Computed values

When TiNb5NiPt (Pmm2) is calculated with HSE06, the volume is 16.4 Å³/atom.

We ran optB88-vdW on CH3Cl (Cmc21) and found that its volume is 11.4 Å³/atom.

We ran mBJ on AgZnGaS3 (Cm) (+2% biaxial strain in the (001) plane, other dimensions held) and found that its computed smallest direct gap is 1.857 eV.

When Pu4CeCo3 (I4/mcm) is calculated with PBEsol+SOC, the net moment is 2.20 μB/atom.

We ran r2SCAN on Ba3LaTa4Ir4 (I4mm) (keeping the Ba3SrTa4Ir4 lattice) and found that its density of states within about 0.4 eV of the Fermi level is 0.881 states/eV per atom.

We ran HSE06 on Ti5Te4 (I4/m) (remark: doubtful: it includes the strain energy of another functional's geometry) and found that its energy of formation is -0.76 eV/atom.

When tetragonal lanthanum oxide fluoride (P4/nmm) is calculated with PBEsol, the lowest optical phonon at the zone centre (negative if imaginary) is 124.5 cm⁻¹.

When Y3RhAgPdGa3 (P-6) (+1.5% uniaxial deformation along [11-20]) is calculated with r2SCAN, the lattice constant a is 7.369 Å, the lattice constant c is 3.774 Å, the density is 7.359 g/cm³, the mean distance to the nearest neighbour is 2.761 Å, the shortest distance from Pd to its first shell of neighbours is 2.817 Å and the longest distance from Pd to its first shell of neighbours is 2.904 Å.

We ran r2SCAN on TiAl2 (I41/amd) (-0.75% biaxial strain in the (001) plane) and found that its lattice constant a is 3.920 Å, its lattice constant c is 24.25 Å, its density is 3.632 g/cm³, its mean distance to the nearest neighbour is 2.720 Å, its shortest distance from Ti to its first shell of neighbours is 2.722 Å and its longest distance from Ti to its first shell of neighbours is 3.007 Å. In experiments on unstrained TiAl2 (HfGa2 type, I41/amd), a = 3.976, c = 24.36 Å. In experiments on unstrained TiAl2 (I41/amd), the density is 3.512 g/cm³ (X-ray density).

When Na4GaI5 (C2/m) is calculated with PET-OMat-S (machine-learned potential), the lowest optical phonon at the zone centre (negative if imaginary) is 35.65 cm⁻¹.

When SnTe3 (Cmcm) is calculated with HSE06, the computed band gap is 0.00 eV.

When BaTiS4 (C2/c) (+2% biaxial strain in the (100) plane) is calculated with PBEsol, the energy relative to the unstrained cell is 4.749 meV/atom and the mean in-plane stress, positive in tension is 1.460 GPa.

We ran HSE06 on cubic potassium manganese trichloride (-3% equibiaxial strain in (111), other strain components zero) and found that its mean distance to the nearest neighbour is 2.667 Å, its shortest distance from Cl to its first shell of neighbours is 2.470 Å and its longest distance from Cl to its first shell of neighbours is 2.470 Å.

When WNi2Si3 (Pmc21) is calculated with PBEsol+DMFT, the computed band gap is 0.00 eV.

When thiourea phase I (thiocarbamide) is calculated with HSE06+BSE, the binding energy of the lowest direct exciton is 1.444 eV, the energy of the lowest bright exciton is 3.744 eV and the refractive index at 589 nm with excitons is 1.973.

When In4Ga3P3As4 (R3m) is calculated with r2SCAN, the hole mass (harmonic mean over directions) is 0.109 m_e.

When Ta5Sn3 (I4/mcm) is calculated with r2SCAN, the energy of formation is 0.01 eV/atom.

We ran PBEsol on SrBiFeSnO6 (R3) (remark: not the ground state) and found that its volume is 12.8 Å³/atom.

We ran PBEsol+U+SOC on CuAl3P2S2 (P-4m2) (keeping the CuAl3P2Se2 lattice) and found that its shear modulus (Hill average) is 38.36 GPa, its Young's modulus (Hill average) is 94.38 GPa, its elastic constant C11 is 122.8 GPa, its elastic constant C12 is 16.95 GPa and its elastic constant C13 is 39.04 GPa.

We ran PET-OMAD-S (machine-learned potential) on GaAl3PAs3 (P3m1) and found that its volume is 22.2 Å³/atom.

We ran PBEsol on CdZnTe2 (Aem2) and found that its energy of formation is -0.38 eV/atom.

When CoPd3 (Pmmn) (parallel spin configuration) is calculated with PBEsol, the density of states within about 0.4 eV of the Fermi level is 1.339 states/eV per atom, the spin polarisation near the Fermi level is -62.14 % and the largest spin moment on one atom is 2.071 μB. In experiments on CoPd3 (alloy, Fm-3m), the ordered moment is 2 μB (for Co, neutron diffuse scattering).

We ran vdW-DF2 on Ir4CuAuZn6 (C2/m) (C2/m ordered phase) and found that its computed band gap is 0.00 eV.

When Hf2Fe2Zn (Immm) is calculated with r2SCAN, the reflectance at 589 nm is 58.58 %, the refractive index at 589 nm is 3.420, the extinction coefficient at 589 nm is 3.672, the refractive index at 193 nm is 1.384 and the extinction coefficient at 193 nm is 2.115.

When K3AlF6 (tripotassium hexafluoroaluminate) (I4/m) is calculated with HSE06+BSE, the binding energy of the lowest direct exciton is 1.773 eV and the refractive index at 589 nm with excitons is 1.439. In the lab, K3AlF6 (I41/a) shows a refractive index of 1.377 (at 589 nm).

We ran rev-vdW-DF2 on hexagonal TeSb2 (under an applied pressure of 1 GPa) and found that its density of states within about 0.2 eV of the Fermi level is 0.069 states/eV per atom.

We ran PBEsol on Y2MnZrS6 (R3) (parallel spin configuration) and found that its volume is 22.0 Å³/atom.

When C12H14N4O6Zn (P-1) (under an applied pressure of 1 GPa) is calculated with rVV10 (remark: without LO-TO splitting), the top optical phonon is 3269 cm-1.

We ran GFN1-xTB (tight binding) on rock-salt indium monophosphide (Fm-3m) ((001) biaxial strain, ε = -0.5%) and found that its energy relative to the unstrained cell is 0.811 meV/atom and its mean in-plane stress, positive in tension is -1.423 GPa.

When Ba2CdSe2F2 (P-4m2) (+2.4% shear strain between [100] and [001]) is calculated with r2SCAN, the onset of strong absorption (10 per μm) is 3.491 eV, the reflectance at 589 nm is 16.23 %, the refractive index at 589 nm is 2.350, the extinction coefficient at 589 nm is 0.000, the refractive index at 193 nm is 1.711 and the extinction coefficient at 193 nm is 1.281.

When Al5PAs4 (R-3m) is calculated with PET-OMAD-S (machine-learned potential), the shear modulus (Hill average) is 37.40 GPa, the Young's modulus (Hill average) is 99.09 GPa, the elastic constant C11 is 139.5 GPa, the elastic constant C12 is 63.13 GPa, the elastic constant C13 is 78.16 GPa and the elastic constant C33 is 129.7 GPa.

We ran HSE06 on PbMg2Se2Te (Immm) (+2.25% uniaxial strain along [001], other dimensions held) and found that its mean electron mass is 0.30 m_e.